Computed values

[DFT (PBE)] SnCu2Ag [Pmn2_1]: calculated band gap = 0.00 eV
[DFT (PBE)] SnCdF6 [R-3], Ga_Sn center, under +3% of biaxial strain in the (0001) plane, 1 in 4: net spin moment of the cell = 1 μB, largest spin moment on one atom = 0.142 μB
[PET-OMat-S+D3(BJ) (machine-learned potential)] ordered Mg0.25Cd0.25Hg0.25Zn0.25Te [C2]: volume = 32.6 Å³/atom
[DFT (PBE)] TiSiC2 [P3m1], P_C center (site 8 of 8), 1 in 24: net spin moment of the cell = 0.999 μB, largest spin moment on one atom = 0.127 μB
[r2SCAN meta-GGA] LaSe, (110) surface slab, about 8 Å thick, with Pb for the outermost La: density of states within about 0.2 eV of the Fermi level = 0.459 states/eV per atom
[HSE06@PBE] Ag2Se [Cmcm], (100) slab, 4.5 Å film: ionization potential = 6.15 eV
[MACE-MPA-0 (machine-learned potential)] ordered AlAs0.25P0.75 [P-43m]: shear modulus (Hill average) = 43.10 GPa, Young's modulus (Hill average) = 112.3 GPa, highest zone-centre vibration of the computed cell = 402.1 cm⁻¹, energy of mixing from AlAs and AlP in the F-43m structure = 4.234 meV/atom, Poisson's ratio (Hill average) = 0.302, Vickers hardness (empirical estimate) = 6.509 GPa
[DFT-LDA] PdCo3Fe4 [Im-3m], neutral Co_Pd center, 32-atom cell (remark: doubtful): density of states within about 0.4 eV of the Fermi level = 0.942 states/eV per atom
[rev-vdW-DF2] SnTiSe2Te2 [Pm], isolated sheet, 1 layer (remark: doubtful): work function = 5.38 eV
[DFT (PBE)] AgGdS2 [R3m]: largest spin moment on one atom = 6.778 μB
[r2SCAN meta-GGA] HfSSe [Cm] (remark: doubtful: it includes the strain energy of another functional's geometry): formation energy = -1.68 eV/atom
[DFT (PBEsol)] pyrite PdSe2, Cu_Pd center, 1 in 8: lattice constant a = 6.140 Å, mean distance from the doped site to its 6 nearest neighbours = 2.549 Å, change in volume per atom = -0.601 %
[DFT-LDA] YTeF [P4/nmm], (100) slab, 6.1 Å film (remark: doubtful: it includes the strain energy of another functional's geometry): surface energy = 1.06 J/m2
[r2SCAN meta-GGA] Ta3Se2S2 [Cm] (remark: doubtful: it includes the strain energy of another functional's geometry): energy of mixing from Ta3S4 and Ta3Se4 in the C2/m structure = 12.71 meV/atom
[DFT (PBEsol)] LiAg3O2 [Ibam]: lattice constant a = 5.920 Å, lattice constant b = 9.801 Å, lattice constant c = 5.638 Å [experimental value: a = 5.974, b = 9.945, c = 5.694 Å (diffraction, on the paper's own axes)]
[DFT (PBEsol)] ordered AlP0.25As0.75 [Amm2], C_As center (site 2 of 2), 16.7% C: calculated widest gap near the Fermi level = 0.742 eV, calculated gap between filled and empty levels = 0.000 eV
[DFT (PBEsol)] L12 Sn3La [Pm-3m]: density of states within about 0.4 eV of the Fermi level = 0.563 states/eV per atom
[DFT-LDA] Sr2HfTiO6 [I4/m], (100) surface, 8.3 Å film: mean distance to the nearest neighbour = 2.022 Å, distance between the film's outermost nuclei = 7.519 Å, shortest distance between two atoms = 1.752 Å
[DFT (PBEsol)] TiAs [P6_3/mmc], (11-20) slab, 5.4 Å film: surface energy = 1.65 J/m2
[DFT (PBEsol)] W4Ag2YLaO16 [C2]: volume = 13.0 Å³/atom
[rev-vdW-DF2] tetragonal FeTe [P4/nmm], sheet, 1 layer: magnetic moment = 0.93 μB/atom
[PBE+D3(BJ)] W2NbS5Se [Cm], isolated sheet, 2 layers (remark: doubtful): work function = 5.62 eV
[r2SCAN meta-GGA] Ge2Si [P-1], neutral V_Ge center (site 2 of 4), 24-atom cell, Ge-rich: formation energy = 2.85 eV
[DFT (PBE)] NiCo2Fe3 [P4/mmm], Au_Ni center, 1 in 4 (remark: doubtful): net spin moment of the cell = 47.44 μB